Q: What does hybrid DFT (HSE06) give for La3Ag3Sb4 [I-43d]?
A: The calculated band gap is 0.82 eV.

Q: What does rev-vdW-DF2 give for HgCdSTe [R3m]?
A: The calculated band gap is 0.00 eV.

Task: estimate the DD-PBE0 result for Hf3TiS8 [R-3m].
Answer: calculated band gap 1.10 eV

Task: estimate the hybrid DFT (HSE06) result for SrLi2Y3S6 [C2/m].
Answer: calculated band gap 0.00 eV

Q: What does DFT (r2SCAN) give for Sc3As2Se [C2/m] (ordered Immm structure)?
A: The calculated band gap is 0.00 eV.

Q: What does r2SCAN+rVV10 give for Sn2TeSe6 [C2/m]?
A: The calculated band gap is 0.30 eV.

Task: estimate the LAK result for Ni2PtCu4Al3 [P3m1] (at 16 GPa).
Answer: calculated band gap 0.00 eV

Q: What does hybrid DFT (HSE06) give for chalcopyrite AgInS2 [I-42d]?
A: The calculated band gap is 1.55 eV.
In the lab, it shows a band gap of 1.87 eV (chalcopyrite, 300 K).

Task: estimate the DFT (r2SCAN) result for double perovskite Sr2CuWO6 ((100) plane strained biaxially by -1.5%).
Answer: calculated band gap 0.00 eV

Q: What does BLYP give for ScIn2AlN4 [I4/mmm]?
A: The calculated band gap is 0.99 eV.

Q: What does vdW-DF2 give for FeSi [P21/c] (+0.8% uniaxial strain along [100])?
A: The calculated band gap is 0.00 eV.
Experimentally, unstrained FeSi (P213) has a band gap of 0.06 eV (electrical transport).

Q: What does DFT-PBEsol give for Mo3Au2 [I4/mmm]?
A: The calculated band gap is 0.00 eV.